DFT results

compound & symmetry & case & method & remark & highest optical phonon frequency at Γ [cm⁻¹] & expt. \\
\hline
NbRuSi & P$\bar{6}$m2 & biaxially strained by +3% in the (10$\bar{1}$0) plane, cell otherwise fixed & hybrid DFT (HSE06) & without LO-TO splitting & 343 & - \\
InGa3AlP5 & R3m & - & hybrid DFT (HSE06) & without LO-TO splitting & 457 & - \\
YPd$_2$Ge$_2$ & I4/mmm & - & vdW-DF-C09 & without LO-TO splitting & 289 & - \\
Ga$_2$BAlN$_3$Sb & Pm & in the Ga$_2$BAlN$_3$As lattice & SevenNet-l3i5 (machine-learned potential) & without LO-TO splitting & 855 & - \\
Cl & Cmce & under an applied pressure of 8 GPa & r2SCAN+D3(BJ) & without LO-TO splitting & 487 & Cl (Cmce) at ambient pressure: highest zone-centre phonon 539 cm⁻¹ (Raman spectroscopy) \\
LiInSSe & I2$_1$2$_1$2$_1$ & - & DFT (r2SCAN) & without LO-TO splitting & 356 & - \\
MgGeP2 & I-42d & - & DFT (r2SCAN) & without LO-TO splitting & 389 & - \\
hcp Hf & P6$_3$/mmc & ε$_{biax}$ = -1% in the (10$\bar{1}$0) plane & DFT (r2SCAN) & without LO-TO splitting & 105 & - \\
Pb$_3$Te$_4$ & R$\bar{3}$m & - & DFT (LDA) & without LO-TO splitting & 123 & - \\
Ti$_2$V$_2$GeSi & P4mm & - & DFT (PBEsol) & without LO-TO splitting & 403 & - \\
InB3P3As & P3m1 & - & PET-MAD-S 1.6 (machine-learned potential) & without LO-TO splitting & 785 & - \\
InAl$_5$As$_3$Sb$_3$ & P3m1 & ε$_{biax}$ = -1.5% in the (11$\bar{2}$0) plane & DFT (r2SCAN) & without LO-TO splitting & 382 & - \\
PtSeTe & P$\bar{3}$m1 & [1$\bar{1}$00] axis strained by -2.25%, remaining dimensions unchanged & rVV10 & without LO-TO splitting & 196 & - \\
CaCo2Si2N & I4/mmm & - & DFT (LDA) & without LO-TO splitting & 985 & - \\
Ag2CdSnSe4 & I-42m & +4.5% biaxial strain in the (110) plane, other dimensions held & PET-OMat-S (machine-learned potential) & without LO-TO splitting & 191 & - \\
RuNaF6 & R-3 & +1% (0001) biaxial strain & DFT (r2SCAN) & without LO-TO splitting & 659 & - \\